monoclinic GaMnS₂I [P2/m], using the MnGaSe₂I cell parameters by r²SCAN => total magnetic moment per atom 0.00 μB per atom
B8 FeO by r²SCAN => total magnetic moment per atom 0.00 μB per atom
L10 FePt [P4/mmm], at 1.5 GPa by DFT-LDA => total magnetic moment per atom 1.54 μB per atom [experiment: FePt (P4/mmm) at ambient pressure: net moment 1.7 μB/atom]
hexagonal VPtSi [P6₃/mmc], (0001)-plane biaxial strain: -0.75% by GGA-PBEsol => total magnetic moment per atom 0.13 μB per atom
R-phase FeBiO₃, at a pressure of 4 GPa by r²SCAN => total magnetic moment per atom 0.00 μB per atom [experiment: FeBiO3 (perovskite): saturation moment per atom 0.01 μB (in a saturating field, 5 K, weak ferromagnetism of canted antiferromagnet, epitaxial film, SQUID magnetometry)]
orthorhombic VCuSSe [Pmm2] by GGA-PBEsol => total magnetic moment per atom 0.50 μB per atom
orthorhombic AlAuGd [Pnma] by PBE+U => total magnetic moment per atom 2.44 μB per atom
rhombohedral Fe₄NiMgO₈ [R3m] by GGA-PBE (remark: doubtful) => total magnetic moment per atom 0.84 μB per atom [experiment: Fe4NiMgO8 (alloy, Fd-3m): saturation moment per atom 0.2132 μB (nanostructure, 5 K, SQUID saturation magnetization)]
CaGd2HgO5 [I4/mcm] by PBE+U => total magnetic moment per atom 1.56 μB per atom
tetragonal RuCaO₃ [I4/mcm] by AM05 => total magnetic moment per atom 0.01 μB per atom
orthorhombic NiPdPtFe [Pmmm], (010)-plane biaxial strain: -4.5% by GGA-PBE => total magnetic moment per atom 1.13 μB per atom
cubic AlCo₂W [Fm3̄m], ↑↓↑↓ spin stacking of (110) planes by DFT-LDA => total magnetic moment per atom 0.00 μB per atom
NiAs-type CrTe [P63/mmc] by BLYP => total magnetic moment per atom 1.65 μB per atom [experiment: saturation moment per atom 1.2 μB]
tetragonal BiMn₂Cl [P4mm] by TPSS => total magnetic moment per atom 0.00 μB per atom
W5Co [Cmmm], at 2.5 GPa by GGA-PBEsol => total magnetic moment per atom 0.26 μB per atom
cubic InMn₃C [Pm3̄m], using the Ti₃InC cell parameters by revPBE => total magnetic moment per atom 1.97 μB per atom
spinel Co₂CuO₄ by DFT-LDA => total magnetic moment per atom 0.00 μB per atom
monoclinic Fe₃CoB₄ [Pm] by WC => total magnetic moment per atom 0.44 μB per atom
HfMo2ReS8 [P3m1] by DFT-LDA => total magnetic moment per atom 0.00 μB per atom
Ti2Ag [P63/mmc] by GGA-PBE => total magnetic moment per atom 0.58 μB per atom
tetragonal VWCrO₆ [P4̄2₁m] by GGA-PBE => total magnetic moment per atom 0.55 μB per atom
hexagonal TlZnGd [P6₃/mmc] by GGA-PBEsol => total magnetic moment per atom 2.45 μB per atom
VAsBr, nanosheet by GGA-PBEsol => total magnetic moment per atom 0.21 μB per atom
triclinic Mn₂VNa₂O₇ [P1̄] by r²SCAN => total magnetic moment per atom 0.58 μB per atom
orthorhombic VNCl [Cmmm], at a pressure of 2 GPa by HSE => total magnetic moment per atom 0.19 μB per atom
orthorhombic MoNbO₅ [Amm2] by HSEsol => total magnetic moment per atom 0.10 μB per atom
orthorhombic SnVS₄ [Cmmm], at a pressure of 1.5 GPa by GGA-PBEsol => total magnetic moment per atom 0.17 μB per atom
orthorhombic NiPtCoFe [Pmmm], uniaxially strained by +2% along [010] by DFT-LDA => total magnetic moment per atom 1.33 μB per atom [experiment: unstrained NiPtCoFe (alloy, Fm-3m): saturation moment per atom 1.452 μB (50 K, isothermal magnetization)]
Y3Fe6NiB2 [P63/mmc] by GGA-PBE => total magnetic moment per atom 0.82 μB per atom
PdCo2PtGe2 [P-6m2] by GGA-PBEsol => total magnetic moment per atom 0.41 μB per atom
tetragonal RuTiCa₂O₆ [I4/m], using the Sr₂TiRuO₆ cell parameters by r²SCAN => total magnetic moment per atom 0.20 μB per atom
tetragonal CuAgCeGe₂ [I4̄m2], (001)-plane biaxial strain: +1% by GGA-PBEsol => total magnetic moment per atom 0.15 μB per atom